We ran r2SCAN+rVV10 on the (01-1) MoSi8As7S8 surface in P1 (remark: perhaps lowered by a distortion) and found that its surface energy is 0.37 J/m².
We ran DFT (r2SCAN) on AgSbTeO6 in Imma and found that its volume is 14.7 Å³ per atom.
When neutral V_C in Zr3Al4C6 in R-3m is calculated with DFT (r2SCAN), the change of the net moment by a vacancy is 0.00 μB.
We ran an optimally tuned hybrid with spin-orbit coupling on AgPS in Pnma and found that its theoretical band gap is 1.03 eV.
In the lab, SrMoO3 (Pm-3m) shows a formation enthalpy of -295.6 kcal/mol (298 K). We ran DFT (r2SCAN) on perovskite SrMoO3 in Pm-3m and found that its energy of formation is -2.64 eV per atom.
We ran DFT (r2SCAN) on the (111) YMnB surface in Cmcm and found that its surface energy is 0.95 J/m².
We ran DFT (r2SCAN) on WFeP in Pnma and found that its energy of formation is -0.28 eV per atom.
We ran r2SCAN+rVV10 on Bi3O2S3 in Cmce and found that its density is 7.72 g/cm³, its energy above competing phases is 47 meV/atom, its cohesive energy is 3.64 eV/atom and its states at Fermi level is 0.07 per eV per atom.
We ran DFT (r2SCAN) on the (310) Nb3Pd surface in Pm-3n and found that its surface energy is 2.54 J/m².
When H_i in Hg3CdTe4 in P-43m is calculated with the study of a defect (r2SCAN+rVV10, against HSE06's band edges), the defect's formation energy in mid-gap, under the growth that favours it is 1.46 eV.
When the (111) surface of B33 ZrNi in Cmcm (no spin) is calculated with r2SCAN+rVV10, the surface energy is 2.06 J/m².
We ran DFT (r2SCAN) on Sc2GeTe4 in C2/m and found that its electronic permittivity by r2SCAN is 14.78.
When the (112) Au6InAl2 surface in I4/mmm is calculated with r2SCAN+rVV10, the work function is 4.71 eV.
When a (001)-oriented surface of monoclinic YO(OH) (atoms: as cut) is calculated with r2SCAN+rVV10, the semilocal ionisation energy is 7.93 eV and the semilocal electron affinity is 3.20 eV.
In experiments on BaAg2 (Imma), the volume is 27.99 Å³/atom (293 K, diffraction). We ran DFT (r2SCAN) on BaAg2 in P6/mmm and found that its volume is 29.8 Å³ per atom.
When arsenopyrite-type RuSbS is calculated with r2SCAN+rVV10, the volume is 18.4 Å³ per atom.
When a dilute P solute in FeCo3B4 in Pm is calculated with DFT (r2SCAN), the heat of solution of P is 0.74 eV, the heat of solution of P at saturation is 1.54 eV and the change of volume by one atom of P is 5.9 Å³.
We ran r2SCAN+rVV10 on Sc3OsC4 in Immm and found that its net moment is 0.00 μB per atom.
We ran hybrid DFT (HSE06) on vacancy-ordered double perovskite Cs2HfBr6 in Fm-3m and found that its theoretical band gap is 4.45 eV.
We ran DFT (r2SCAN) on Li3UO4 in I4/mmm and found that its density is 6.42 g/cm³, its energy above competing phases is -37 meV/atom and its cohesive energy is 5.51 eV/atom.
When La7Ti8RuSb8O48 in P312 is calculated with r2SCANh, the volume is 13.2 Å³ per atom.
When BaMgTe2 in Pnma is calculated with r2SCAN+rVV10, the bulk modulus is 34 GPa.
When SrNiIn4 in Cmcm (face: (0 1 0), rich: In) is calculated with r2SCAN+rVV10, the surface energy of the lowest termination of (010) at the In-rich limit is 0.79 J/m².
We ran r2SCAN+rVV10 on CuNiS2 in R3m and found that its shear modulus is 32 GPa and its Young's modulus is 87 GPa.